Computed values

DFT (PBEsol) gives CuGaO2 (Cmmm) (relaxed from Cmmm structure 1) an a-axis lattice constant of 7.550 Å, a b lattice parameter of 8.463 Å, a cell parameter along the c axis of 3.085 Å, a density of 5.568 g/cm3, an average nearest-neighbour interatomic distance of 1.910 Å and a minimum distance from Cu to any other atom of 2.030 Å. When CuGaO2 (R-3m) is measured, the density is 6.034 g/cm³ (X-ray).
DFT (PBEsol) predicts that 2H-CuInO2 (P6_3/mmc) (-2% isotropic strain within the (0001) plane) has an a-axis lattice constant of 3.234 Å, a cell parameter along the c axis of 11.73 Å, a density of 6.577 g/cm3, an average nearest-neighbour interatomic distance of 1.921 Å, a shortest bond length from Cu to its first coordination sphere of 1.840 Å and a maximum first-shell Cu–neighbour separation r_max of 1.840 Å.
DFT (PBEsol) gives ordered Ge0.5Si0.5O2 (Cmmm) (+1% [100] uniaxial strain) an a-axis lattice constant of 6.123 Å, a b lattice parameter of 6.136 Å, a cell parameter along the c axis of 2.775 Å, a density of 5.247 g/cm3, an average nearest-neighbour interatomic distance of 1.814 Å and a shortest bond length from Si to its first coordination sphere of 1.795 Å.
PBE+U predicts that Li3MnB2O6 (P2_1/c) has an a-axis lattice constant of 4.687 Å, a b lattice parameter of 5.800 Å, a cell parameter along the c axis of 9.501 Å and a lattice angle β of the conventional cell of 118.4 degrees.
DFT (PBEsol) gives NaBiS2 (I4_1/amd) (+2% isotropic strain within the (001) plane) an a-axis lattice constant of 5.734 Å, a cell parameter along the c axis of 11.53 Å, a density of 5.189 g/cm3, an average nearest-neighbour interatomic distance of 2.807 Å, a shortest bond length from Bi to its first coordination sphere of 2.787 Å and a maximum first-shell Bi–neighbour separation r_max of 2.868 Å.
PBE+U predicts that K2CoGaF7 (Imma) has an a-axis lattice constant of 7.611 Å, a b lattice parameter of 10.65 Å and a cell parameter along the c axis of 8.098 Å.
DFT (PBEsol) gives MgAl (R-3m) (+1% [1-100] uniaxial strain) an a-axis lattice constant of 3.057 Å, a cell parameter along the c axis of 14.37 Å, a density of 2.211 g/cm3, an average nearest-neighbour interatomic distance of 2.968 Å, a shortest bond length from Mg to its first coordination sphere of 2.968 Å and a maximum first-shell Mg–neighbour separation r_max of 3.057 Å.
DFT (r2SCAN) gives ε-FeSi (P2_13) an a-axis lattice constant of 4.405 Å, a density of 6.524 g/cm3, an average nearest-neighbour interatomic distance of 2.257 Å, a shortest bond length from Fe to its first coordination sphere of 2.257 Å and a maximum first-shell Fe–neighbour separation r_max of 2.701 Å. Experimentally, it has a = 4.517 Å (B20) and a density of 6.21 g/cm³ (cubic).
DFT (LDA) predicts that La2ScAlO6 (P4/mmm) has an a-axis lattice constant of 3.891 Å, a cell parameter along the c axis of 7.663 Å, a density of 6.382 g/cm3 and an average nearest-neighbour interatomic distance of 2.053 Å.
DFT (PBEsol) gives cubic diamond (C) an a-axis lattice constant of 3.559 Å, a density of 3.541 g/cm3, an average nearest-neighbour interatomic distance of 1.541 Å, a shortest bond length from C to its first coordination sphere of 1.541 Å and a maximum first-shell C–neighbour separation r_max of 1.541 Å. In experiments on it, a = 3.57 Å (cubic, 298 K) and the density is 3.52 g/cm³ (diamond, natural).
rev-vdW-DF2 gives GeBiSb3Te7 (P3m1) (+3% isotropic strain within the (0001) plane) an a-axis lattice constant of 4.455 Å, a cell parameter along the c axis of 22.98 Å, a density of 6.476 g/cm3, an average nearest-neighbour interatomic distance of 3.076 Å, a shortest bond length from Te to its first coordination sphere of 3.043 Å and a maximum first-shell Te–neighbour separation r_max of 3.286 Å.
rev-vdW-DF2 gives InGaSbBr (P3m1) an a-axis lattice constant of 3.790 Å, a cell parameter along the c axis of 20.62 Å, a density of 4.999 g/cm3 and an average nearest-neighbour interatomic distance of 2.794 Å.
DFT (PBEsol) predicts that CuMnAs (Pmm2) (+1% isotropic strain within the (001) plane) has an a-axis lattice constant of 3.661 Å, a b lattice parameter of 3.780 Å, a cell parameter along the c axis of 6.006 Å, a density of 7.729 g/cm3, an average nearest-neighbour interatomic distance of 2.442 Å and a shortest bond length from As to its first coordination sphere of 2.417 Å.
DFT (PBE) gives Cu6GaBi (P-6m2) (+1% isotropic strain within the (0001) plane) an a-axis lattice constant of 5.731 Å, a cell parameter along the c axis of 4.161 Å, a density of 9.261 g/cm3, an average nearest-neighbour interatomic distance of 2.591 Å, a shortest bond length from Bi to its first coordination sphere of 2.798 Å and a maximum first-shell Bi–neighbour separation r_max of 2.866 Å.
DFT (PBEsol) predicts that NbPS (Immm) has an a-axis lattice constant of 3.396 Å, a b lattice parameter of 4.684 Å, a cell parameter along the c axis of 11.89 Å, a density of 5.476 g/cm3, an average nearest-neighbour interatomic distance of 2.448 Å and a shortest bond length from P to its first coordination sphere of 2.223 Å. Experiment gives NbPS (Immm) a = 3.438, b = 4.725, c = 11.88 Å (diffraction, on the paper's own axes) and a density of 5.29 g/cm³ (powder).
DFT (PBEsol) predicts that ordered In0.25Al0.75As (Cm) (+1% [001] uniaxial strain) has an a-axis lattice constant of 13.52 Å, a b lattice parameter of 4.073 Å, a cell parameter along the c axis of 7.146 Å, a density of 4.245 g/cm3, an average nearest-neighbour interatomic distance of 2.476 Å and a shortest bond length from In to its first coordination sphere of 2.594 Å.
DFT (PBEsol) gives CoAl2 (P-3m1) (at 8 GPa) an a-axis lattice constant of 2.702 Å, a cell parameter along the c axis of 5.970 Å, a density of 4.967 g/cm3, an average nearest-neighbour interatomic distance of 2.397 Å, a shortest bond length from Co to its first coordination sphere of 2.397 Å and a maximum first-shell Co–neighbour separation r_max of 2.397 Å.
DFT (PBE) predicts that ordered Sr0.5Ca0.5CuO2 (P4/mmm) has an a-axis lattice constant of 3.925 Å, a cell parameter along the c axis of 6.693 Å, a density of 5.133 g/cm3 and an average nearest-neighbour interatomic distance of 2.117 Å.
DFT (PBEsol) predicts that Ta3VC4 (P2_1/m) (+1% isotropic strain within the (001) plane) has an a-axis lattice constant of 5.413 Å, a b lattice parameter of 3.129 Å, a cell parameter along the c axis of 10.18 Å, a density of 12.55 g/cm3, an average nearest-neighbour interatomic distance of 2.166 Å and a shortest bond length from C to its first coordination sphere of 2.093 Å.
r²SCAN+D3(BJ) predicts that TaWMo2S8 (Imm2) (+3.6% isotropic strain within the (010) plane) has an a-axis lattice constant of 3.326 Å, a b lattice parameter of 24.23 Å, a cell parameter along the c axis of 5.767 Å, a density of 5.811 g/cm3, an average nearest-neighbour interatomic distance of 2.438 Å and a shortest bond length from Ta to its first coordination sphere of 2.459 Å.
rev-vdW-DF2 predicts that Y2Se3 (Pnma) (-1% isotropic strain within the (001) plane) has an a-axis lattice constant of 10.99 Å, a b lattice parameter of 3.965 Å, a cell parameter along the c axis of 11.01 Å, a density of 5.741 g/cm3, an average nearest-neighbour interatomic distance of 2.876 Å and a shortest bond length from Y to its first coordination sphere of 2.858 Å. In the lab, unstrained Y2Se3 (Fddd) shows a density of 5.13 g/cm³.
DFT (PBEsol) predicts that Mg2ScTa (Pmm2) (+2.4% biaxial strain in the (001) plane) has an a-axis lattice constant of 2.971 Å, a b lattice parameter of 5.402 Å, a cell parameter along the c axis of 5.154 Å, a density of 5.510 g/cm3, an average nearest-neighbour interatomic distance of 2.932 Å and a shortest bond length from Sc to its first coordination sphere of 2.959 Å.
rev-vdW-DF2 predicts that ordered GeS0.125Se0.875 (Pm) (-1.5% isotropic strain within the (001) plane) has an a-axis lattice constant of 8.613 Å, a b lattice parameter of 3.808 Å, a cell parameter along the c axis of 11.01 Å, a density of 5.363 g/cm3, an average nearest-neighbour interatomic distance of 2.565 Å and a shortest bond length from Ge to its first coordination sphere of 2.447 Å.
DFT (PBEsol) gives ZrTi3Si4 (Pmmm) (-1% uniaxial strain along [100]) an a-axis lattice constant of 3.648 Å, a b lattice parameter of 4.282 Å, a cell parameter along the c axis of 7.661 Å, a density of 4.818 g/cm3, an average nearest-neighbour interatomic distance of 2.621 Å and a shortest bond length from Ti to its first coordination sphere of 2.587 Å.
DFT (PBE) predicts that orthorhombic tridymite (SiO2) (C222_1) has an a-axis lattice constant of 5.028 Å, a b lattice parameter of 8.907 Å, a cell parameter along the c axis of 8.402 Å, a density of 2.121 g/cm3, an average nearest-neighbour interatomic distance of 1.631 Å and a shortest bond length from Si to its first coordination sphere of 1.625 Å. In the lab, it shows a = 5.034, b = 8.755, c = 8.212 Å (diffraction, on the paper's own axes) and a density of 2.26 g/cm³ (α-tridymite).
DFT (PBE) gives NbFeB (P-62m) an a-axis lattice constant of 5.978 Å, a cell parameter along the c axis of 3.196 Å, a density of 8.035 g/cm3 and an average nearest-neighbour interatomic distance of 2.273 Å. Measurements on it find a = 6.015, c = 3.222 Å (ZrNiAl type (ordered Fe2P), X-ray diffraction).
DFT (PBEsol) predicts that an ultrathin sheet of SnSb2S2Te2 has an a-axis lattice constant of 4.116 Å, an average nearest-neighbour interatomic distance of 2.858 Å, an out-of-plane distance between the outermost atoms of 10.05 Å, a shortest bond length from Te to its first coordination sphere of 2.905 Å and a maximum first-shell Te–neighbour separation r_max of 2.952 Å.
DFT (PBEsol) gives 2H-BaMnO3 (P6_3/mmc) (-1.5% isotropic strain within the (0001) plane) an a-axis lattice constant of 5.577 Å, a cell parameter along the c axis of 4.886 Å, a density of 6.063 g/cm3, an average nearest-neighbour interatomic distance of 2.083 Å, a shortest bond length from Mn to its first coordination sphere of 1.905 Å and a maximum first-shell Mn–neighbour separation r_max of 1.905 Å. When unstrained BaMnO3 (P63/mmc) is measured, a = 5.699, c = 4.815 Å (diffraction). When unstrained BaMnO3 (β, hexagonal, P63/mmc) is measured, the density is 6.11 g/cm³ (X-ray density).
DFT (PBEsol) predicts that Fe2InO4 (R-3m) has an a-axis lattice constant of 3.368 Å, a cell parameter along the c axis of 25.29 Å, a density of 5.826 g/cm3, an average nearest-neighbour interatomic distance of 1.998 Å, a shortest bond length from Fe to its first coordination sphere of 1.953 Å and a maximum first-shell Fe–neighbour separation r_max of 2.187 Å. Measurements on it find a = 3.339 Å ((1,1)-type).
DFT (PBE) gives DyMnZn3 (Cmcm) an a-axis lattice constant of 5.758 Å, a b lattice parameter of 11.11 Å and a cell parameter along the c axis of 5.762 Å.
DFT (PBEsol) gives TaNbC (P3m1) (-1% [1-100] uniaxial strain) an a-axis lattice constant of 3.081 Å, a cell parameter along the c axis of 4.943 Å, a density of 11.60 g/cm3, an average nearest-neighbour interatomic distance of 2.168 Å, a shortest bond length from C to its first coordination sphere of 2.167 Å and a maximum first-shell C–neighbour separation r_max of 2.182 Å.
DFT (PBEsol) predicts that In3GaPAs3 (Pmm2) (-2% biaxial strain in the (001) plane) has an a-axis lattice constant of 4.104 Å, a b lattice parameter of 8.231 Å, a cell parameter along the c axis of 6.060 Å, a density of 5.435 g/cm3, an average nearest-neighbour interatomic distance of 2.489 Å and a shortest bond length from In to its first coordination sphere of 2.527 Å.